{"formula": "AsGaInP", "sg": "P3m1, No. 156", "case": "-1% uniaxial strain along [0001]", "xc": "DFT (PBE)", "a [Å]": 4.137, "unit cell dimension c [Å]": 6.729, "mass per unit volume [g/cm3]": 4.835, "mean distance to the closest neighbouring atom [Å]": 2.458, "shortest In nearest-neighbour distance [Å]": 2.549, "maximum first-shell bond length around indium [Å]": 2.660}
{"formula": "La2Si3Y2", "sg": "P-6m2, No. 187", "xc": "PET-OMAD-S (machine-learned potential)", "formation energy from the elements [eV/atom]": -0.4}
{"formula": "Sr2FeTaO6", "sg": "P4/mmm", "case": "+1.5% uniaxial strain along [100], other dimensions held", "xc": "DFT (PBEsol)", "net spin moment [Bohr magnetons per atom]": 0.4}
{"formula": "GeMg2N4Si", "sg": "P2_1, No. 4", "xc": "PBE+D3", "electron effective mass m* [mₑ]": 0.30}
{"formula": "TaCo2As", "sg": "I41/amd", "xc": "DFT (PBE)", "net spin moment [Bohr magnetons per atom]": 0.0}
{"formula": "2H delafossite AlCuO2", "xc": "PW91", "volume per atom [Å³/atom]": 10, "expt.": "volume 9.99 Å³/atom (diffraction)"}
{"formula": "CuLaOSe", "sg": "P4/nmm, No. 129", "xc": "DFT (PBEsol)", "electron effective mass m* [mₑ]": 0.55}
{"formula": "Cl4Sn", "sg": "P2/c, No. 13", "xc": "HSE03", "calculated energy band gap [eV]": 3.4}
{"formula": "wurtzite AlP", "sg": "P63mc", "xc": "r²SCAN0", "calculated lowest direct bandgap [eV]": 4.214, "expt.": "AlP (cubic, F-43m): smallest direct gap 3.6 eV (4.2 K, at Γ point)"}
{"formula": "BaMnO3", "sg": "R3m, No. 160", "xc": "DFT (r2SCAN)", "calculated energy band gap [eV]": 2.2}
{"formula": "Se6SnWZr", "sg": "P3m1, No. 156", "case": "at 4 GPa", "xc": "rev-vdW-DF2", "density of electronic states g(E) within roughly 0.2 eV on either side of the Fermi level [states/eV per atom]": 0.244}
{"formula": "O4SiSn", "sg": "Pnc2, No. 30", "xc": "rigid-ion Morse (force field)", "minimum optical phonon frequency ω_min at the Γ point (imaginary modes negative) [cm^-1]": 170.8}
{"formula": "fcc Ni", "case": "spins ferromagnetic", "xc": "DFT (PBEsol)", "a [Å]": 3.461, "mass per unit volume [g/cm3]": 9.402, "mean distance to the closest neighbouring atom [Å]": 2.447, "expt.": "Ni (cubic close-packed, Fm-3m): density 8.902 g/cm³ (298 K); Ni (face-centered cubic, Fm-3m): a = 3.524 Å (300 K)"}
{"formula": "NiAs-type NiBi", "sg": "P63/mmc", "case": "+2% uniaxial strain along [0001], other dimensions held", "xc": "DFT (PBEsol)", "density of electronic states g(E) within roughly 0.2 eV on either side of the Fermi level [states/eV per atom]": 0.649, "Fermi velocity averaged over the Fermi surface [10⁵ m/s]": 6.205, "strain energy per atom [meV per atom]": 3.478, "uniaxial stress (tension positive) [GPa]": 2.854}
{"formula": "Cl2IK3", "sg": "P-6m2, No. 187", "xc": "DFT (r2SCAN)", "electron effective mass m* [mₑ]": 0.43}
{"formula": "Hg2Zn2S3Se", "sg": "P3m1", "xc": "PET-OMAD-S (machine-learned potential)", "Voigt–Reuss–Hill shear modulus [GPa]": 20.99, "Hill-averaged Young's modulus [GPa]": 56.51, "second-order elastic constant C11 [GPa]": 82.78, "second-order elastic constant C12 [GPa]": 45.85, "second-order elastic constant C13 [GPa]": 45.26, "second-order elastic constant C33 [GPa]": 120.0}
{"formula": "HfS4Sn", "case": "sheet", "xc": "DFT (PBE)", "calculated lowest direct bandgap [eV]": 1.034}
{"formula": "Co2MoTa", "sg": "Cmmm, No. 65", "xc": "DFT (PBEsol)", "maximum first-shell bond length around tantalum [Å]": 2.693}
{"formula": "Sc2InGaO6", "sg": "R3", "xc": "GW (G0W0 from PBE)", "calculated energy band gap [eV]": 4.8}
{"formula": "AgCuS3Th", "sg": "Cmcm, No. 63", "case": "on the lattice of KThCuS3", "xc": "SevenNet-0 (machine-learned potential)", "minimum optical phonon frequency ω_min at the Γ point (imaginary modes negative) [cm^-1]": 16.52}
{"formula": "MgCd3Zn2Te6", "sg": "P3m1", "case": "-2% biaxial strain in the (0001) plane", "xc": "DFT (PBEsol)", "perpendicular strain ε⊥ along the (0001) normal [%]": 1.427}
{"formula": "AsCd2PTe6", "sg": "Cm, No. 8", "case": "+1.5% uniaxial strain along [010], other dimensions held", "xc": "rev-vdW-DF2", "remark": "doubtful: the gap is so narrow that the bands may be crossed or inverted", "calculated energy band gap [eV]": 0.1}
{"formula": "PtBi2", "sg": "P31m", "case": "-4.5% biaxial strain in the (0001) plane", "xc": "DFT (LDA)", "mean in-plane normal stress in the tension-positive convention [GPa]": -5.638}
{"formula": "GeSi6Sn", "sg": "P-42m, No. 111", "xc": "DFT (PBE)", "volume per atom [Å³/atom]": 23}
{"formula": "O3SrTi", "sg": "Amm2, No. 38", "xc": "DFT (PBE)", "maximum first-shell bond length around strontium [Å]": 2.929}
{"formula": "Ge5Si", "sg": "P-3m1, No. 164", "case": "-2% biaxial strain in the (0001) plane", "xc": "PET-OMAD-S (machine-learned potential)", "remark": "without LO-TO splitting", "highest optical phonon frequency at Γ [cm^-1]": 399}
{"formula": "GeO6Pb2Zr", "sg": "Amm2, No. 38", "case": "Amm2 order with 50% unlike pairs", "xc": "PBE+D3(BJ)", "mass per unit volume [g/cm3]": 8.146, "mean distance to the closest neighbouring atom [Å]": 2.012, "a [Å]": 3.989, "unit cell dimension b [Å]": 7.676, "unit cell dimension c [Å]": 8.978}
{"formula": "HfNiGeSi", "sg": "Pmn21", "xc": "DFT (PBEsol)", "volume per atom [Å³/atom]": 15}
{"formula": "GaInO3", "sg": "R32, No. 155", "case": "-1.5% biaxial strain in the (10-10) plane", "xc": "DFT (PBEsol)", "unit cell dimension c [Å]": 13.71, "mass per unit volume [g/cm3]": 6.999, "mean distance to the closest neighbouring atom [Å]": 2.010, "shortest O nearest-neighbour distance [Å]": 1.953, "maximum first-shell bond length around oxygen [Å]": 2.089, "perpendicular strain ε⊥ along the (10-10) normal [%]": 1.409}
{"formula": "Pb2HfSnO6", "sg": "Amm2", "xc": "DFT (PBEsol)", "relative energy vs. Pmm2 ordering [meV per atom]": -7.898}
{"formula": "MoO12W3", "sg": "P4, No. 75", "case": "-2% biaxial strain in the (100) plane", "xc": "DFT (PBEsol)", "minimum optical phonon frequency ω_min at the Γ point (imaginary modes negative) [cm^-1]": -207.9}
{"formula": "Cd5S3Se3Zn", "sg": "P3m1, No. 156", "case": "-0.5% biaxial strain in the (0001) plane", "xc": "HSE06@PBE", "calculated lowest direct bandgap [eV]": 1.468}